We ran DFT-LDA on wurtsalt ZnZrN2 (+1.5% biaxial strain in the (0001) plane) and found that its calculated minimum vertical band gap is 2.527 eV.

We ran DFT-LDA on InAl5AsSb5 in P3m1 (+3% biaxial strain in the (11-20) plane) and found that its calculated band gap E_g is 0.20 eV.

We ran r2SCAN meta-GGA on RbSrBi in P4/nmm (remark: doubtful) and found that its direction-averaged hole mass m_h (harmonic mean) is 1.006 m₀.

We ran HSE06 hybrid DFT on InGa2AlSb4 in I-4 and found that its calculated minimum vertical band gap is 0.961 eV.

When Sc3AgAl2 in P4/mmm is calculated with DFT (PBEsol), the cell volume per atom is 19.1 A^3/atom.

We ran DFT-LDA on L12 Pt3In and found that its cell volume per atom is 15.6 A^3/atom. As measured, it has a volume of 15.86 Å³/atom (diffraction).

We ran LDA (VWN) on MgTiRhGa in F-43m and found that its effective mass of electrons is 1.56 m₀.

We ran DD-RSH-CAM on AlB3N4 in P-4m2 and found that its calculated minimum vertical band gap is 5.763 eV.